Simulation summary

Compound	Symmetry	Case	Functional	Remark	Result	expt.
cubic CaAuCu$_{4}$	F-43m	-	vdW-DF3-opt2	-	enthalpy of formation -0.2 eV per atom	-
InCu3	P-6m2	-	HISS+SOC	-	calculated band-gap energy 0.0 eV	-
tetragonal Au$_{4}$Si	I-42m	-	HSE	-	atomic volume 18 Å^3/atom	-
In4N3P	Cm	-	r²SCAN	-	atomic volume 18 Å^3/atom	-
Rb3InI4	Cmmm	-	PET-OMat-S (machine-learned potential)	-	atomic volume 50 Å^3/atom	-
trigonal La$_{2}$C	P-3m1	same cell size and shape as Y$_{2}$C	LDA+SOC	-	DOS within ~0.2 eV of E$_{F}$ 0.647 states/eV per atom; average electron speed at the Fermi level 3.089 10⁵ m/s	-
L12 MnPt3	Pm-3m	-	PET-OMat-S (machine-learned potential)	without LO-TO splitting	highest phonon wavenumber at q = 0 (without LO–TO splitting) 196 1/cm	-
Lu2TeS	R3m	-	HSE	-	enthalpy of formation -1.7 eV per atom	-
tetragonal B$_{3}$N$_{2}$As	I-4m2	under uniaxial strain of -3.6% in the [001] direction	GGA-PBEsol	-	strain-induced change in total energy 15.25 meV per atom; tension-positive uniaxial stress -16.27 GPa	-
tetragonal AgMg$_{2}$GaS$_{4}$	I-42m	same cell size and shape as AgCd$_{2}$GaS$_{4}$	DD-r2SCANH	-	calculated band-gap energy 3.8 eV	-
MgSc2ZrO6	R3	-	r2SCAN+D3(BJ)-ATM	doubtful: it includes the strain energy of another functional's geometry	enthalpy of formation -3.6 eV per atom	-
trigonal Ge$_{2}$Sn$_{4}$Se$_{5}$Te	P3m1	-	DFT-LDA	-	calculated direct gap E$_{g}$,dir 0.387 eV	-
rocksalt PbSe	Fm-3m	(110) in-plane biaxial strain of +2.4%	r²SCAN	-	lowest q = 0 optical phonon frequency ν$_{opt}$ (minus sign if imaginary) -43.88 1/cm	-
orthorhombic CoNiAgCu	Pmm2	-	MS-B86bl	-	DOS within ~0.2 eV of E$_{F}$ 0.650 states/eV per atom; average electron speed at the Fermi level 3.948 10⁵ m/s; spin polarisation of the electronic states near the Fermi level -51.42 %; maximum local spin moment 2.007 μB	-
orthorhombic BaSrMgAs$_{2}$	Cmc2$_{1}$	-	SG4	doubtful	mean high-frequency relative permittivity 9.503; directionally averaged long-wavelength refractive index 3.083	-
tetragonal BaRuAs	P4/nmm	(001) in-plane biaxial strain of +2%	r²SCAN	-	lattice strain Δd/d$_{0}$ of the (001) planes -1.430 %	-
tetragonal SrYSi	P4/nmm	-	MACE-MPA-0 (machine-learned potential)	without LO-TO splitting	highest phonon wavenumber at q = 0 (without LO–TO splitting) 201 1/cm	-
Hf2ZrCN2	P3m1	+1.5% uniaxial strain along [11-20]	SevenNet-l3i5 (machine-learned potential)	without LO-TO splitting	highest phonon wavenumber at q = 0 (without LO–TO splitting) 542 1/cm	-
rhombohedral CdZn$_{3}$S$_{3}$Se	R3m	[0001], [11-20] shear strain component = +1.5%	r²SCAN	-	calculated direct gap E$_{g}$,dir 1.758 eV	-
tetragonal KAuSe$_{2}$	P4/mbm	(100) in-plane biaxial strain of -1%	r²SCAN	-	lowest q = 0 optical phonon frequency ν$_{opt}$ (minus sign if imaginary) 21.26 1/cm; mean high-frequency relative permittivity 7.096; directionally averaged long-wavelength refractive index 2.664	-
orthorhombic La$_{2}$HfZrGe$_{2}$	Immm	-	GGA-PBEsol	-	lowest q = 0 optical phonon frequency ν$_{opt}$ (minus sign if imaginary) 66.95 1/cm	-
trigonal MgPb$_{7}$SSe$_{7}$	P3m1	-	DFT-LDA	-	orientationally averaged effective hole mass (harmonic average) 0.228 mₑ	-
rhombohedral ordered Zn$_{0.75}$Cd$_{0.25}$O$_{2}$	R-3	-	HSE	-	highest phonon frequency at q = 0 for the cell used in the calculation 963.7 1/cm; ΔE$_{mix}$ vs. Pa-3 ZnO$_{2}$ and Pa-3 CdO$_{2}$ 22.05 meV per atom	-
tetragonal ordered InP$_{0.4}$As$_{0.6}$	I-4m2	-	HSE	-	calculated direct gap E$_{g}$,dir 0.724 eV; orientationally averaged effective hole mass (harmonic average) 0.109 mₑ	InP0.4As0.6 (alloy, F-43m): band gap 0.79 eV (film, 77 K, photoluminescence)